Computed values

Formula  Space group  System  Functional  Result  measured
10H-SiC  P3m1  +2.4% uniaxial strain along [1-100]  GFN1-xTB (tight binding)  volume 11.4 Å³/atom  unstrained SiC (P3m1): volume 10.34 Å³/atom (diffraction)
Al₃In₂As₄Sb  No. 160  -  PBE0  calculated smallest direct gap 1.841 eV  -
Al₂GaInSe₆  No. 8  +1.2% biaxial strain in the (001) plane  PET-MAD-S 1.6+D3(BJ) (machine-learned potential)  energy relative to the unstrained cell 2.006 meV/atom; mean in-plane stress, positive in tension 0.969 GPa  -
CuAu-ordered Ga₂PAs  No. 115  -  PET-OMat-S (machine-learned potential)  volume 22.3 Å³/atom  -
cesium hexaiodostannate(IV)  No. 225  -1% biaxial strain in the (110) plane  MACE-MPA-0 (machine-learned potential)  volume 47.7 Å³/atom  unstrained Cs2SnI6 (Fm-3m): volume 43.67 Å³/atom (293 K, diffraction)
zirconium orthogermanate  No. 125  -  rigid-ion Morse (force field)  volume 10.4 Å³/atom  ZrGeO4 (I41/a): volume 10.41 Å³/atom (diffraction)
BiSbTe₃  -  atomically thin sheet, +3% biaxial strain in its plane  PBEsol  mean distance to the nearest neighbour 3.048 Å; height between the outermost atoms 7.230 Å; shortest distance from Bi to its first shell of neighbours 3.072 Å; longest distance from Bi to its first shell of neighbours 3.228 Å  -
CrWTaC  No. 164  -2.4% uniaxial strain along [0001]  optB88-vdW  density of states within about 0.2 eV of the Fermi level 0.802 states/eV per atom; energy relative to the unstrained cell 8.302 meV/atom; uniaxial stress, positive in tension -8.019 GPa  -
mercuric telluride  No. 194  -  PET-MAD-S 1.6 (machine-learned potential)  energy relative to the P3221 structure 98.73 meV/atom  -
SnGe₇  No. 160  +1.5% biaxial strain in the (0001) plane  GFN1-xTB (tight binding)  density of states within about 0.2 eV of the Fermi level 0.054 states/eV per atom; energy relative to the unstrained cell 4.062 meV/atom; mean in-plane stress, positive in tension 1.658 GPa  -
MoWN₂  No. 156  -  r2SCAN  volume 11.7 Å³/atom  -
α-cristobalite silicon dioxide  No. 92  -1.5% uniaxial strain along [001]  PBE  calculated band gap 5.51 eV  unstrained SiO2 (quartz, P3121): band gap 9.0 eV (approximate)